Simulation summary

Calculations on HfZr₂TiN₄ (Pmm2, orthorhombic) (biaxially strained by -3% in the (001) plane) with MACE-MPA-0 (machine-learned potential) yield a volume per atom of 11.1 Å^3/atom.
Calculations on Sn2GeSi (P-4m2) (-1% biaxial strain in the (001) plane) with PBE+D3(BJ) yield a volume per atom of 27.9 Å^3/atom.
With PBE, we obtain for SnSi₃Ge₄ (P-43m, cubic) (biaxially strained by +1% in the (001) plane) a volume per atom of 24.2 Å^3/atom.
With PET-OMat-S (machine-learned potential), we obtain for Hf₂Au (I4/mmm, tetragonal) (-2.25% strain applied along the [100] axis) a volume per atom of 20.4 Å^3/atom. Measurements on unstrained Hf2Au (I4/mmm) find a volume of 20.19 Å³/atom (diffraction).
Calculations on GeSi₇ (R3m, rhombohedral) with GFN1-xTB (tight binding) yield a volume per atom of 22.2 Å^3/atom.
Calculations on CsK₃Cl₄ (Pm-3m, cubic) (biaxially strained by +1.6% in the (001) plane) with PBE+D3 (remark: doubtful) yield a volume per atom of 32.1 Å^3/atom.
Calculations on Co₂Pd₂Mn (R3m, rhombohedral) (biaxially strained by +2.4% in the (0001) plane) with PET-OMat-S (machine-learned potential) yield a volume per atom of 13.8 Å^3/atom.
With PBE, we obtain for 19H-SiC (P3m1) (+0.5% biaxial strain in the (10-10) plane) a volume per atom of 10.6 Å^3/atom. In the lab, unstrained SiC (P3m1) shows a volume of 10.34 Å³/atom (diffraction).
Calculations on Ga₄Sb₃P (P-43m, cubic) with PBE yield a volume per atom of 27.4 Å^3/atom.
With PBE, we obtain for SiGe₅P₈ (Pm, monoclinic) (under 4 GPa pressure) a volume per atom of 21.6 Å^3/atom.
With PBE, we obtain for cadmium metavanadate (Fm-3m, cubic) (under 10 GPa pressure) a volume per atom of 11.1 Å^3/atom. As measured, CdV2O6 (C2/m) at ambient pressure has a volume of 12.01 Å³/atom (diffraction).
Calculations on AlB₂N₃ (C2/m, monoclinic) with LDA yield a volume per atom of 10.0 Å^3/atom.